With r²SCAN+rVV10, we obtain for MgMoF8 (magnesium molybdenum fluoride) in P-421m, No. 113 a D_calc of 3.59 g/cm^3, a formation energy ΔE_cp relative to the most competing phases of 40 meV per atom and a cohesive energy per atom of 4.51 eV atom⁻¹. Calculations on SnVO2 (tin vanadium oxide) in Pnnm, No. 58 with r²SCAN+U+rVV10 yield a D_calc of 6.19 g/cm^3 and a total density of states (TDOS) at E_F of 0.113 per eV per atom. With r²SCAN+U, we obtain for Fe3WO6 (iron tungsten oxide) in Ia-3, No. 206 a formation enthalpy of -1.66 eV atom⁻¹. With r²SCAN+rVV10, we obtain for Ge5Te3 in P21/m, No. 11 a formation enthalpy of 0.00 eV atom⁻¹. With DFT-r2SCAN, we obtain for the intermetallic Mn3Fe (0001) surface in R-3m, No. 166 a surface energy of 2.06 J/m^2. Calculations on Mg2TiVN4 (magnesium titanium vanadium nitride) in R-3m, No. 166 with DFT-r2SCAN (remark: the magnetic order is undecided) yield a total magnetic moment per atom of 0.00 Bohr magnetons per atom. Calculations on S7Si3 in P-1, No. 2 with r²SCAN+rVV10 yield a formation enthalpy of -0.64 eV atom⁻¹. Calculations on the (0001) surface of Nb2Mn3Al in P63/mmc with DFT-r2SCAN yield a WF of 4.17 eV. With r²SCAN+U, we obtain for LaFeF6 (lanthanum iron fluoride) in P21/m, No. 11 a total magnetic moment per atom of 0.00 Bohr magnetons per atom. Calculations on spinel O4V3 with DFT-r2SCAN (remark: the magnetic order is undecided) yield a largest atomic magnetic moment of 1.74 Bohr magnetons and a magnetization of 0.00 T. With DFT-r2SCAN, we obtain for Mg2TiO4 in P4122 (no spin) a formation enthalpy of -3.16 eV atom⁻¹. When Mg2TiO4 (alloy, Fd-3m) is measured, the formation enthalpy is -2163 kJ/mol, or -3.203 eV/atom (298 K, quoted from thermochemical tables). Calculations on Fe6GaGe in P-6m2 with DFT-r2SCAN yield a D_calc of 8.13 g/cm^3, a formation energy ΔE_cp relative to the most competing phases of 37 meV per atom, a cohesive energy per atom of 4.40 eV atom⁻¹ and a total density of states (TDOS) at E_F of 0.50 per eV per atom. Calculations on NbP2Se7 in Cccm, No. 66 with r²SCAN+rVV10 yield a total magnetic moment per atom of 0.00 Bohr magnetons per atom. With DFT-r2SCAN, we obtain for ZnRh2O5 (zinc rhodium oxide) in Pmn21, No. 31 a D_calc of 6.82 g/cm^3, a formation energy ΔE_cp relative to the most competing phases of 15 meV per atom, a cohesive energy per atom of 4.43 eV atom⁻¹ and a total density of states (TDOS) at E_F of 0.28 per eV per atom. Calculations on B4O11Sc2Sr2 in P-1, No. 2 with DFT-HSE06 yield a calculated energy gap of 5.97 eV. Calculations on CoAlO3 (cobalt aluminum oxide) in R-3, No. 148 with r²SCAN+U yield a volume per atom of 8.5 A^3/atom. Calculations on CdLi5Mn4Rb5Se10 in Cm, No. 8 with DFT-HSE06 yield a calculated energy gap of 2.94 eV. Calculations on intermetallic Ti5Cr4 in P-3m1, No. 164 with DFT-r2SCAN yield a D_calc of 5.42 g/cm^3, a formation energy ΔE_cp relative to the most competing phases of 84 meV per atom, a cohesive energy per atom of 4.07 eV atom⁻¹ and a total density of states (TDOS) at E_F of 0.74 per eV per atom. Calculations on MgGa2GeN4 in I4/mmm with the learned potential PET-MAD, at its own relaxed structure and not DFT's yield a mean atomic volume of the MLFF-optimized structure of 9.39 A^3/atom, a MLIP formation energy (MLIP-relaxed structures) of -0.285 eV atom⁻¹ and a machine-learned force field energy above the hull of competing phases at MLFF-optimised geometries of 408 meV per atom. With DFT-r2SCAN, we obtain for intermetallic W6Co7 in R-3m, No. 166 (remark: the magnetic order is undecided) a largest atomic magnetic moment of 1.87 Bohr magnetons, a magnetization of 0.42 T, an absolute DOS spin polarization at E_F of 10 % and an energy of the lowest non-ferromagnetic order relative to the ferromagnetic state of -7 meV per magnetic atom. With DFT-r2SCAN, we obtain for a (10-17) slab of NaAgF2 (sodium silver fluoride) in R-3m, No. 166 a surface energy of 0.50 J/m^2. With r²SCAN+rVV10, we obtain for a (210) slab of CdTe (cadmium telluride) in Pa-3, No. 205 (remark: perhaps lowered by a distortion) a surface energy of 0.38 J/m^2. Calculations on the (001) surface of Fe24AsSe3S20 in Cmm2 with DFT-r2SCAN yield a surface energy of 0.05 J/m^2. With SCAN, we obtain for La3Ga2P in Cmmm a formation enthalpy of -1.02 eV atom⁻¹.